When post-perovskite MgGeO3 ((100) biaxial strain, ε_∥ = +1%, ε_⊥ = 0) is calculated with r²SCAN, the ε(0) is 27. As measured, unstrained MgGeO3 (Pbca) has a static permittivity of 6.8 (polycrystal, microwave dielectric measurement).
When Mg2Cd4Se5Te [P3m1] (under 0.5 GPa pressure) is calculated with r²SCAN0, the calculated minimum direct band gap is 1.990 eV.
We ran GGA-PBEsol on CoMnF6 [R-3] (remark: not the ground state) and found that its volume per atom is 12 Å³ per atom.
We ran r²SCAN+D3(BJ)-ATM on PdAu [R-3m] and found that its DOS within ~0.2 eV of E_F is 0.600 states/eV per atom, its average v_F is 5.278 10⁵ m/s, its Drude plasma energy ħω_p averaged over directions is 6.054 eV, its free-carrier plasma energy in the ab plane is 6.186 eV, its c-axis unscreened plasma energy is 5.783 eV and its direction-averaged ρλ is 9.498 10⁻¹⁶ Ω m².